Simulation summary

Task: estimate the HSE06@PBE result for a sheet of Ga3TeS2 (+3% uniaxial strain in its plane, at right angles to a shortest lattice vector).
Answer: calculated min. direct gap 2.129 eV

As measured, Cu3Au (Pm-3m) has a volume of 13.08 Å³/atom (diffraction).
Task: estimate the DFT (PBE) result for L12 Cu3Au.
Answer: volume 13.5 Å³ per atom

Q: What does MACE-MPA-0 (machine-learned potential) give for ordered Hf0.2Zr0.8N in #71?
A: The volume is 12.1 Å³ per atom.

Q: What does r2SCAN meta-GGA give for TaCo2 in Fd-3m (+0.5% biaxial strain in the (111) plane)?
A: The D(E) averaged from about 0.2 eV below to about 0.2 eV above E_F is 0.800 states/eV per atom, the spin polarization around the Fermi energy is 18.88 % and the largest single-site spin moment (m_max) is 1.463 μB.

Task: estimate the r2SCAN meta-GGA result for Ga3AsSb2 in #156 ((0001) biaxial strain, ε = +2%).
Answer: lattice strain Δd/d_0 of the (0001) planes -0.877 %

Task: estimate the PBE+D3 result for Ag4In2SnSb in #25.
Answer: E_form 0.05 eV per atom

Q: What does PBE+U give for KNaNiF5 in C2/m?
A: The magnetic moment per atom is 0.00 Bohr magnetons per atom.

Task: estimate the DFT (PBEsol) result for In2AsN in #115 ((001)-plane biaxial strain: -3%, cell clamped out of plane).
Answer: average Fermi velocity 3.143 10⁵ m/s, strain-induced change in total energy 23.25 meV/atom and mean in-plane stress σ_∥ (positive = tensile) -6.255 GPa

Q: What does DFT (PBE) give for Mn6Co2CN in P4/mmm (on the lattice of Mn6Hg2CN)?
A: The magnetic moment per atom is 2.21 Bohr magnetons per atom.

Task: estimate the DFT-LDA result for ordered Mg0.5Cd0.5Te in #160.
Answer: conduction-band effective mass 0.10 m₀

Q: What does vdW-DF2 give for YLuSi2O7 in #5?
A: The conduction-band effective mass is 0.51 m₀.

Task: estimate the CHGNet 0.3.0 (machine-learned potential) result for TiWO5 in #107 (remark: without LO-TO splitting).
Answer: highest-frequency Γ mode without LO–TO splitting 1005 cm^-1

Task: estimate the DFT (PBEsol) result for SnGe2SiO8 in Imm2 (-1.5% biaxial strain in the (100) plane).
Answer: maximum first-shell Si–neighbour separation r_max 1.852 Å and lattice strain Δd/d_0 of the (100) planes 0.658 %

Task: estimate the DFT (PBEsol) result for PtNi4Zn5 in C2/m (+1.5% uniaxial strain along [100]) (remark: doubtful).
Answer: electronic density of states at the Fermi level N(E_F) 0.281 states/eV per atom

Task: estimate the WC result for InGaNAs in P3m1 (remark: doubtful).
Answer: average Fermi velocity 3.518 10⁵ m/s

Task: estimate the r2SCAN meta-GGA result for Sr3Al2Sn2 in #71.
Answer: D(E) averaged from about 0.2 eV below to about 0.2 eV above E_F 0.273 states/eV per atom

Task: estimate the PET-MAD-S 1.6 (machine-learned potential) result for HfTi5N6 in #187.
Answer: E_form -1.89 eV per atom

In experiments on HfSiO4 (I41/amd), the volume is 10.73 Å³/atom (diffraction).
Q: What does DFT (PBEsol) give for HfSiO4 in #216?
A: The volume is 23.0 Å³ per atom.

Task: estimate the SevenNet-l3i5 (machine-learned potential) result for YC6 in #221.
Answer: stiffness matrix element C11 13.68 GPa, stiffness matrix element C12 290.7 GPa and stiffness matrix element C44 -123.3 GPa

Q: What does DFT (PBE) give for KLaNb2O6 in P4/mmm (+0.5% biaxial strain in the (100) plane)?
A: The c-axis lattice parameter is 8.082 Å, the D_calc is 5.691 g/cm3, the mean nearest-neighbor separation is 2.187 Å, the shortest O nearest-neighbour distance is 2.011 Å, the maximum first-shell O–neighbour separation r_max is 2.053 Å and the lattice strain Δd/d_0 of the (100) planes is -0.304 %.

Q: What does DFT-LDA give for SnWO5 in #107 (under 1.5 GPa)?
A: The volume is 18.3 Å³ per atom.

In the lab, SrSb2O6 (P-31m) shows a band gap of 5.0 eV (powder, optical).
Q: What does HSE06@PBE give for PbSb2O6-type SrSb2O6 in #162?
A: The calculated electronic band gap is 4.82 eV.

Q: What does DFT (PBEsol) give for Zr2VCN2 in P-3m1 (on the lattice of Ti2VCN2) (remark: doubtful)?
A: The D(E) averaged from about 0.2 eV below to about 0.2 eV above E_F is 0.326 states/eV per atom.

Q: What does MACE-MPA-0 (machine-learned potential) give for Sc3Co2Ge3 in #63 ((001) biaxial strain, ε = -2%)?
A: The strain-induced change in total energy is 7.869 meV/atom and the mean in-plane stress σ_∥ (positive = tensile) is -3.939 GPa.

Q: What does DFT (PBE) give for NaCu3Ru2S6 in #12?
A: The volume is 20.1 Å³ per atom.

When HfO2 (P21/c) is measured, the volume is 11.53 Å³/atom (diffraction).
Task: estimate the SevenNet-0 (machine-learned potential) result for monoclinic HfO2 in P21/c.
Answer: volume 11.6 Å³ per atom

Q: What does r2SCAN meta-GGA give for Rb2HgF4 in #139 (under 1 GPa)?
A: The ΔV/V is -2.356 %.

Q: What does DFT (PBE) give for Li2BiAsF12 in #2 ((001) biaxial strain, ε = +0.8%) (remark: doubtful)?
A: The conduction-band effective mass is 2.02 m₀.

Task: estimate the DFT (PBEsol) result for Ba2TiPbO6 in Amm2 (+4.5% shear strain between [001] and [010]).
Answer: strain-induced change in total energy 5.037 meV/atom and tangential stress 2.433 GPa

Task: estimate the DFT (PBE) result for Al3PAsSb in #156.
Answer: E_form -0.37 eV per atom

Task: estimate the rSCAN result for Ga3Al3P5As in #156.
Answer: conduction-band effective mass 0.32 m₀

Q: What does DFT-LDA give for ZnO in F-43m?
A: The relative energy E_rel (reference: P42/mnm structure) is -31.25 meV/atom.